First-principles data

Sr2Ag2TeSF2 [P4mm]
functional: DFT-r2SCAN
incompressibility: 58 GPa

gold trifluoride (AuF₃) [P6₁22]
functional: r²SCAN+rVV10
incompressibility: 32 GPa

Yb₂Zn₃Ge₃ (ytterbium zinc germanide) [C2/m]
functional: DFT-r2SCAN
incompressibility: 72 GPa

Fe₂O₁₈Se₆Sr₃ [R-3c]
functional: r²SCAN+U
incompressibility: 53 GPa

Hf₄AlSnN₂ (hafnium aluminum tin nitride) [P-6m2]
functional: DFT-r2SCAN
incompressibility: 165 GPa

Sc2RuGeSi [C2/m]
functional: DFT-r2SCAN
incompressibility: 124 GPa

La₁₀Bi₃Te₃ (lanthanum bismuth telluride) [P-62m]
functional: r²SCAN+rVV10
incompressibility: 57 GPa

V₆InGa intermetallic [Pm-3]
functional: DFT-r2SCAN
incompressibility: 121 GPa

TiPd3Zn [C2/c]
functional: DFT-r2SCAN
incompressibility: 172 GPa

La₂Mn₃CuGe₄ (lanthanum manganese copper germanide) [P-4m2]
functional: DFT-r2SCAN
incompressibility: 84 GPa

Mo₂Ni₆P₃ (molybdenum nickel phosphide) [Pmmn]
functional: DFT-r2SCAN
incompressibility: 239 GPa

Ba7Nb3O15 [P1]
functional: DFT-r2SCAN
incompressibility: 77 GPa

La3Ru2In3 [C2/m]
functional: DFT-r2SCAN
incompressibility: 67 GPa

Ga₃In₂P₃S₃ [Pmm2]
functional: DFT-r2SCAN
incompressibility: 51 GPa

Sr₂ScNbO₆ (strontium scandium niobium oxide) [P2₁/c]
functional: DFT-r2SCAN
incompressibility: 162 GPa

lutetium molybdate (Lu₂Mo₃O₁₂) [P-42₁m]
functional: DFT-r2SCAN
incompressibility: 71 GPa

B₂La₃N₄ [Immm]
functional: DFT-r2SCAN
incompressibility: 144 GPa

CaCoRhSi2 [I-4m2]
functional: DFT-r2SCAN
incompressibility: 126 GPa

InPO4 [I41/amd]
functional: DFT-r2SCAN
incompressibility: 162 GPa
measured: InPO4 (Cmcm): bulk modulus = 97 GPa (powder, synchrotron XRD in a diamond anvil cell)

lanthanum fluoride molybdate (LaMoO₄F) [C2/m]
functional: DFT-r2SCAN
incompressibility: 63 GPa

La2Zn4Ga3Sn [P-4m2]
functional: DFT-r2SCAN
incompressibility: 76 GPa

SrCu₂ZnGa intermetallic [Imm2]
functional: DFT-r2SCAN
incompressibility: 67 GPa

RhIr₃Si₄ (rhodium iridium silicide) [Pm]
functional: DFT-r2SCAN
incompressibility: 230 GPa

YFe₄Ga₈ intermetallic [I4/mmm]
functional: DFT-r2SCAN
incompressibility: 107 GPa